Calculated properties

[DFT (PBEsol)] cubic KTaO₃, -3% uniaxial deformation along [111]: computed lowest direct bandgap = 2.522 eV [expt.: unstrained KTaO3 (Pm-3m): smallest direct gap = 4.15 eV (295 K, spectroscopic ellipsometry)]
[PBEsol+D3(BJ)] Cs₂SnI₆ double perovskite, -2.25% uniaxial deformation along [111]: computed band gap = 0.2 eV
[DFT (PBE)] ordered Sc₀.₆Al₀.₄N (R3̄m, no. 166), -4.5% isotropic strain within the (0001) plane: cell volume per atom = 10 Å³ per atom
[DFT (r2SCAN)] Li2MnTiF8 (I-4): largest local magnetic moment (spin contribution) = 4.620 μB
[DFT-LDA] 1T-CoTe₂: ΔEf = -0.2 eV atom⁻¹ [expt.: CoTe2 (Pnnm): formation enthalpy = -19.5 kcal/mol (measured at 603-723 K, corrected to 298 K with estimated heat capacity change, emf cell)]
[DFT-LDA] tantalum tungsten selenide (TaWSe₄), freestanding sheet, biaxial strain ε∥ = +2.25%: vacuum work function = 5.6 eV
[LAK] tantalum silicide (TaSi) (Cmmm, no. 65), same cell size and shape as ZrSi: electronic density of states near the Fermi level (within about 0.2 eV) = 0.466 states/eV per atom, ⟨vF⟩ = 8.067 10⁵ m/s
[r²SCAN+rVV10] Ni₂P₂S₃Se₃ (R3, no. 146) (remark: doubtful): harmonic average of the effective mass of holes over crystal directions = 1.133 mₑ
[DFT (PBE)] tetragonal WSi2 (I4/mmm), -1.2% biaxial strain in the (001) plane: electronic density of states near the Fermi level (within about 0.2 eV) = 0.097 states/eV per atom, energy difference ΔE with respect to the unstrained lattice = 6.412 meV atom⁻¹, half-trace of the in-plane stress tensor (compression negative) = -6.334 GPa
[r²SCAN+rVV10] lead scandium telluride (PbSc₂Te₄) (R3̄m, no. 166): cell volume per atom = 31 Å³ per atom
[DFT (PBE)] Pd-Ni-Zn-Ag compound PdNiZnAg (Cm, no. 8): ρ = 9.658 g/cm3, ⟨dNN⟩ = 2.663 Å, a-axis length = 8.831 Å, lattice constant b = 2.825 Å, cell parameter along the c axis = 4.755 Å, β (conventional cell) = 101.2 degrees
[DFT (PBEsol)] ordered Ga₁.₅Al₀.₅O₃ (R3, no. 146), +0.75% uniaxial deformation along [0001]: static εr = 14
[optB88-vdW] bismuth iridium niobium sulfide (BiIr₂NbS₈) (Pmn2₁, no. 31): computed band gap = 0.0 eV
[rev-vdW-DF2] niobium molybdenum sulfide (NbMo₃S₈) (P6̄m2, no. 187): cell volume per atom = 18 Å³ per atom
[DFT (PBEsol)] La-Hg compound LaHg₂ (P6/mmm, no. 191): ρ = 11.84 g/cm3, ⟨dNN⟩ = 3.063 Å, a-axis length = 5.030 Å, cell parameter along the c axis = 3.458 Å, average distance from the La site to its 14 nearest neighbors = 3.391 Å [expt.: a = 4.95, c = 3.63 Å (C32)]
[GFN1-xTB (tight binding)] In₆NP₅ (C222, no. 21) (remark: without LO-TO splitting): highest Γ-point phonon frequency = 387 cm-1
[DFT-LDA] B2NP (P3m1), -1% biaxial strain in the (11-20) plane: cell volume per atom = 8 Å³ per atom
[DFT (r2SCAN)] Hf₄ZrCN₄ (Imm2, no. 44), biaxially strained by -2.4% in the (001) plane, cell otherwise fixed: ⟨dNN⟩ = 2.216 Å, shortest C–X distance (X in the first shell) = 2.213 Å, maximum distance from C to its first-shell neighbors = 2.268 Å
[PET-OMat-S (machine-learned potential)] BaNiSTe (Pmm2, no. 25), pressurized to 1 GPa: cell volume per atom = 26 Å³ per atom
[DFT (PBEsol)] hafnium tin oxide (HfSn₃O₈) (Cmmm, no. 65), pressurized to 3 GPa: me* = 0.20 mₑ
[DFT (PBEsol)] Ti-Ni compound Ti₂Ni (Fd3̄m, no. 227), -1.2% uniaxial deformation along [001]: cell volume per atom = 14 Å³ per atom [expt.: unstrained Ti2Ni (Fd-3m): volume = 15.11 Å³/atom (diffraction)]
[DFT (PBEsol)] GeWO₅ (Pmm2, no. 25), same cell size and shape as SnWO₅: ⟨dNN⟩ = 1.856 Å, Ge-site bond distance averaged over the first neighbor shell = 2.145 Å
[MACE-MPA-0 (machine-learned potential)] yttrium scandium aluminum nitride (YScAlN₃) (Amm2, no. 38), pressurized to 4 GPa: cell volume per atom = 12 Å³ per atom
[LAK] sodium gold zinc oxide (NaAuZnO₂) (I4mm, no. 107), pressurized to 7.5 GPa: computed band gap = 0.0 eV